DFT results

Compound & Space group & Case & Method & Remark & Result & experiment \\
\hline
Sc$_{2}$InN$_{3}$ & P$\bar{3}$m1, #164 & -2% (10$\bar{1}$0) biaxial strain & r²SCAN & - & lattice constant c 15.33 Å; density 5.964 g/cm³; mean distance to the nearest neighbour 2.228 Å; shortest distance from N to its first shell of neighbours 2.212 Å; longest distance from N to its first shell of neighbours 2.324 Å; strain normal to the (10-10) plane 1.092 % & - \\
MgHg$_{2}$S$_{3}$ & Pmn2$_{1}$, #31 & - & PET-OMAD-S (machine-learned potential) & without LO-TO splitting & highest zone-center phonon 341 cm-1 & - \\
cesium monoxide & R$\bar{3}$m, #166 & +3% [1$\bar{1}$00] uniaxial strain & mBJ & - & calculated smallest direct gap 3.248 eV & unstrained Cs2O (R-3m): smallest direct gap = 2.2 eV (powder, 4.2 K, optical absorption) \\
platinum disulphide & - & nanosheet, in the unit cell of PtSe$_{2}$ & GGA-PBEsol & - & electron affinity 4.83 eV & - \\
ditungsten nitride & I4$_{1}$/amd, #141 & - & LDA & - & volume 11.8 Å³/atom & - \\
MgTlH$_{3}$ & Pm$\bar{3}$m, #221 & - & PET-OMAD-S (machine-learned potential) & - & volume 12.6 Å³/atom & - \\
TlSe-type In$_{0.5}$Ga$_{0.5}$Se & - & -0.75% (110) biaxial strain & LDA & - & energy relative to the unstrained cell 0.682 meV/atom; mean in-plane stress, positive in tension -0.621 GPa & - \\
gamma-tellurium(IV) oxide & - & -1% (100) biaxial strain & PBE+D3 & - & calculated smallest direct gap 3.042 eV & unstrained TeO2 (alpha-TeO2 (paratellurite), P41212): smallest direct gap = 3.79 eV (powder, diffuse reflectance spectroscopy) \\
Sr2PbO4 & Pbam & +0.75% uniaxial strain along [100] & GGA-PBEsol & - & longest distance from Pb to its first shell of neighbours 2.300 Å; mean transverse strain -0.216 % & - \\
ordered Zr$_{0.5}$Ti$_{0.5}$Si$_{0.5}$Ge$_{0.5}$ & Pmmm, #47 & - & PET-OMat-S (machine-learned potential) & - & formation energy -0.52 eV/atom & - \\
CuGaAsCl & I212121 & at 4 GPa & PBE+D3(BJ) & - & electron effective mass 0.10 m_e & - \\
lithium metagallate & P6$_{3}$/mmc, #194 & - & GGA-PBE & without LO-TO splitting & highest zone-center phonon 921 cm-1 & - \\
ordered Sc$_{0.75}$Al$_{0.25}$N & R$\bar{3}$m, #166 & - & r²SCAN & - & volume 10.7 Å³/atom & - \\
Y$_{3}$In$_{2}$N$_{5}$ & R$\bar{3}$m, #166 & - & GGA-PBE & - & formation energy -0.89 eV/atom & - \\
ordered Hf$_{0.25}$Zr$_{0.5}$Ti$_{0.25}$Se$_{2}$ & I$\bar{4}$2m, #121 & - & PBEsol+U & doubtful & electron effective mass 0.90 m_e & - \\
W2GeSi3 & I41md & +1% uniaxial strain along [001] & LDA & - & volume 13.7 Å³/atom & - \\
ordered Mg$_{0.5}$Cd$_{0.5}$SnO$_{3}$ & R3, #146 & -1.5% (11$\bar{2}$0) biaxial strain & GGA-PBE & - & calculated smallest direct gap 1.739 eV & - \\
B$_{3}$P$_{2}$As & I$\bar{4}$m2, #119 & +1% [100] uniaxial strain & GGA-PBEsol & - & calculated band gap 0.88 eV & - \\
Lu$_{3}$Co$_{2}$Si$_{3}$ & Cmcm, #63 & - & GGA-PBE & - & magnetic moment 0.00 μB/atom & - \\
bismuth tellurium iodide & P2$_{1}$/c, #14 & - & rev-vdW-DF2 & - & volume 41.0 Å³/atom & - \\
Ti3SiO8 & C2/m & -0.8% biaxial strain in the (001) plane & GFN1-xTB (tight binding) & doubtful & electron effective mass 1.55 m_e & - \\
Sc$_{2}$SiGeO$_{7}$ & Cm, #8 & - & GGA-PBEsol & - & density 3.824 g/cm³; mean distance to the nearest neighbour 1.753 Å; lattice constant a 6.478 Å; lattice constant b 8.613 Å; lattice constant c 4.823 Å; β of the conventional cell 102.4 ° & - \\
B2 caesium fluoride & - & - & PBE+D3(BJ) & without LO-TO splitting & highest zone-center phonon 78 cm-1 & CsF (Fm-3m): highest zone-centre phonon = 127 cm⁻¹ (film, far-infrared transmission) \\
cubic dimagnesium stannide & - & - & PBE+D3 & without LO-TO splitting & highest zone-center phonon 214 cm-1 & highest zone-centre phonon = 221 cm⁻¹ (antifluorite, ceramic, 300 K, Raman spectroscopy) \\
Pt$_{2}$GaBi & Pmmn, #59 & -2% (001) biaxial strain & GGA-PBEsol & - & calculated band gap 0.00 eV & - \\
zincblende cadmium(II) selenide & - & - & PET-OMAD-S (machine-learned potential) & - & longitudinal speed of sound in a polycrystal 3.543 km/s; transverse speed of sound in a polycrystal 1.615 km/s; elastic Debye temperature 178.2 K & CdSe (P63mc): longitudinal speed of sound = 3.86 km/s (single crystal, 300 K, piezoelectrically active mode), transverse speed of sound = 1.54 km/s (300 K), Debye temperature = 181 K \\
Laves phase RbBi$_{2}$ & - & - & r2SCAN+D3(BJ) & - & bulk modulus 33 GPa & - \\
Ti$_{3}$NiSi$_{4}$ & Pm, #6 & +2.25% (001) biaxial strain & AM05 & - & calculated band gap 0.00 eV & - \\
K$_{2}$HgO$_{2}$ & I4/mmm, #139 & - & HSE06@PBE & - & calculated band gap 3.58 eV & - \\
L10 NiPt & P4/mmm, #123 & - & GGA-PBE & doubtful & volume 13.4 Å³/atom & - \\
Ba$_{3}$In$_{2}$O$_{5}$Cl$_{2}$ & I4/mmm, #139 & - & PET-OMAD-S (machine-learned potential) & - & shear modulus (Hill average) 31.74 GPa; Young's modulus (Hill average) 82.80 GPa; elastic constant C11 130.4 GPa; elastic constant C12 81.88 GPa; elastic constant C13 38.80 GPa; elastic constant C33 86.92 GPa & - \\
SiGeO4 & Cmmm & - & GW (G0W0 from LDA) & - & calculated band gap 5.49 eV & - \\